Calculated properties

ZrHf3O8 (space group I-42m) was studied in r2SCAN, where its lattice thermal conductivity along the most conductive direction at 300 K (BTE, r2SCAN) equals 3.27 W m⁻¹ K⁻¹.
the Ag3CsTe3 (110) surface (space group Pm-3n) was studied in r2SCAN, where its E_surf equals 0.27 J/m2.
Fe6RhSi (space group P4/mmm) was studied in r2SCAN, where its red-green coordinate a* minus yellow-blue coordinate b* equals -4.1.
Within Boltzmann transport with scattering in proportion to the density of states (r2SCAN's bands fitted to HSE06's, with spin-orbit coupling), Ag2TeS3 (space group Cc) (temperature: 600, bands: hse06, doping: 19) is found to have a Seebeck coefficient α at 600 K for 10¹⁹ cm⁻³ electron doping with relaxation time τ ∝ 1/DOS of -358 uV/K and a thermopower at 600 K for 10¹⁹ cm⁻³ hole doping with a scattering rate proportional to the density of states of 405 uV/K.
Within HSE06, AgLiO (space group I4/mmm) (temperature: 300) is found to have a κL along c at 300 K (HSE06, phonon BTE) of 5.25 W m⁻¹ K⁻¹.
Within r2SCAN, the ScBiS3 (0001) surface (space group R3c) is found to have an E_surf of 0.55 J/m2.
Within r2SCAN+rVV10, Nb6Sr3O11 (space group P-3m1) is found to have a net magnetization of 0.00 Bohr magnetons per atom.
Within an optimally tuned hybrid with spin-orbit coupling, In4AsP3 (space group I-42m) is found to have a computed band-gap energy of 1.02 eV.
Within PBEsol+U+V (U and V by linear response), MnK3O3 (space group P2_1/c) (element: Mn) is found to have a largest atomic magnetic moment from PBEsol+U+V of 3.11 Bohr magnetons.
SrCo2Ge2 (space group I4/mmm) was studied in LDA, where its K0 equals 96 GPa.
Within Boltzmann equation in r2SCAN, V2OF5 (space group P1) (remark: without scattering by spins) is found to have a r2SCAN Boltzmann-transport lattice thermal conductivity anisotropy (highest/lowest direction) at 300 K of 1.47, a r2SCAN BTE phonon thermal conductivity κph in the direction of poorest heat conduction at 300 K of 5.41 W m⁻¹ K⁻¹ and a Tr(κL)/3 (r2SCAN, T = 300 K) of 6.37 W m⁻¹ K⁻¹.
Li2Ni3F8 (space group P4332) was studied in r2SCAN+U, where its atomic volume equals 11.2 Å³/atom.
Bi2Sr5O2 (space group P4/mmm) was studied in Meep, on r2SCAN with the gap of HSE06, where its extinction ratio of the wire-grid polariser at a wavelength of 193 nm equals 12.4 dB and its transmission of the wire grid at 193 nm equals 24 %.
Li3AuTl2 (space group P4/mmm) was studied in r2SCAN, where its enthalpy of formation equals -0.35 eV/atom.
Fe2HoB2 (space group I4/mmm) was studied in r2SCAN (remark: 4f moments left out), where its net magnetization equals 0.62 Bohr magnetons per atom.
Within HSE06, CaB2C6 (space group Fmm2) is found to have an enthalpy of formation of -0.17 eV/atom.
Within r2SCAN, Nb3Ti5 (space group Pmm2) is found to have a modulus of rigidity (G) of 31 GPa and an elastic modulus of 87 GPa.
Within r2SCAN+rVV10, the In3Au3Pd2 (10-11) surface (space group P-62m) is found to have an E_surf of 1.19 J/m2.
Al2V3B2 (space group Cmmm) was studied in r2SCAN, where its computed band-gap energy equals 0.00 eV.
In6Ba4O13 (space group Iba2) was studied in HSEsol, where its enthalpy of formation equals -2.07 eV/atom.
Within r2SCAN+rVV10, HgCu2SiTe2Se2 (space group Fmm2) is found to have a ρ_calc of 6.42 g/cc, an energy above the lowest-energy combination of other phases of 37 meV per atom and an E_coh per atom of 3.25 eV/atom.
As measured, Al3LiCs2F12 (R-3m) has a volume of 13.71 Å³/atom (diffraction). Al3LiCs2F12 (space group R-3m) was studied in r2SCAN, where its atomic volume equals 13.6 Å³/atom.
Within HSE06, Na4SnO3 (space group Cc) is found to have a computed band-gap energy of 2.62 eV.
Within r2SCAN+rVV10, imiterite (HgAg2S2) is found to have an enthalpy of formation of -0.17 eV/atom.